{"formula": "LaPdGa3", "sg": "I-4m2, #119", "xc": "PBEsol", "remark": "doubtful: it includes the strain energy of another functional's geometry", "heat of formation [eV/atom]": -0.7}
{"formula": "ZnCdSSe", "sg": "Pm", "case": "+2% uniaxial strain along [010]", "lab value": "Cd0.5Zn0.5S0.5Se0.5 (wurtzite, P63mc): band gap 2.45 eV (film, 300 K, optical transmission)", "xc": "r²SCAN", "calculated Eg [eV]": 1.4}
{"formula": "InGaAs2", "sg": "Pmc21, #26", "xc": "PBE", "ρ_calc [g/cm³]": 5.218, "average nearest-neighbor distance [Å]": 2.538, "lattice parameter along the a axis [Å]": 4.201, "cell length b [Å]": 7.308, "c [Å]": 6.932, "mean bond length between the As site and its 4 nearest neighbours [Å]": 2.587}
{"formula": "HfZrW2Cr2", "sg": "Imm2", "xc": "PBE", "remark": "doubtful: it includes the strain energy of another functional's geometry", "heat of formation [eV/atom]": -0.1}